DFT results

ordered Ta<sub>0.5</sub>Nb<sub>0.5</sub>N (Pmmn, orthorhombic); DFT (r2SCAN); cell volume per atom 10.7 A^3/atom
HfTiO4 (I-4m2); DFT (LDA); cell volume per atom 12.3 A^3/atom
wolframite-type ScNbO<sub>4</sub>, +2% (001) biaxial strain; DFT-PBEsol; cell volume per atom 11.8 A^3/atom
Cu3Au-type TiZn<sub>3</sub>; DFT-PBE; cell volume per atom 15.0 A^3/atom [measured: volume 15.20 Å³/atom (diffraction)]
ordered Mg<sub>0.5</sub>Zn<sub>0.5</sub>O (Cm, monoclinic); rigid-ion Morse (force field); cell volume per atom 11.8 A^3/atom
Sc3In3AlN7 (Cm), +2% biaxial strain in the (001) plane; DFT (r2SCAN); cell volume per atom 11.9 A^3/atom
Ge3C (R3m), at 12 GPa; PET-MAD-S 1.6 (machine-learned potential); cell volume per atom 15.4 A^3/atom
ordered In<sub>0.75</sub>Ga<sub>0.25</sub>Se (P3m1, trigonal), under uniaxial strain of -1% in the [1-100] direction; PBE+D3(BJ); cell volume per atom 28.1 A^3/atom
MoSi2-type Hf<sub>2</sub>Cu (I4/mmm, tetragonal), +1.6% (001) biaxial strain; DFT (r2SCAN); cell volume per atom 18.8 A^3/atom [measured: unstrained Hf2Cu (I4/mmm): volume 18.64 Å³/atom (diffraction)]
ordered Ge<sub>0.25</sub>Si<sub>0.75</sub>O<sub>2</sub> (P-4, tetragonal), +1.5% (001) biaxial strain; DFT-PBEsol; cell volume per atom 15.6 A^3/atom
TaMoN<sub>2</sub> (P6<sub>3</sub>/mmc, hexagonal), +1.5% (10-10) biaxial strain; DFT (r2SCAN); cell volume per atom 10.7 A^3/atom
AgAu4Sb (P-6m2); DFT-PBE; cell volume per atom 19.4 A^3/atom
Ni3Ag2CuSn2 (Pm), +1% biaxial strain in the (010) plane; DFT-PBEsol; cell volume per atom 14.6 A^3/atom
simple cubic Sb, starting from the Pm-3m structure; DFT (LDA); cell volume per atom 28.4 A^3/atom [measured: volume 31.55 Å³/atom (diffraction)]
TiNb<sub>2</sub>Si<sub>6</sub> (C222, orthorhombic); PET-OMAD-S (machine-learned potential); cell volume per atom 14.2 A^3/atom
SrPbGeO<sub>4</sub> (P2<sub>1</sub>2<sub>1</sub>2<sub>1</sub>, orthorhombic); DFT-PBE; cell volume per atom 16.3 A^3/atom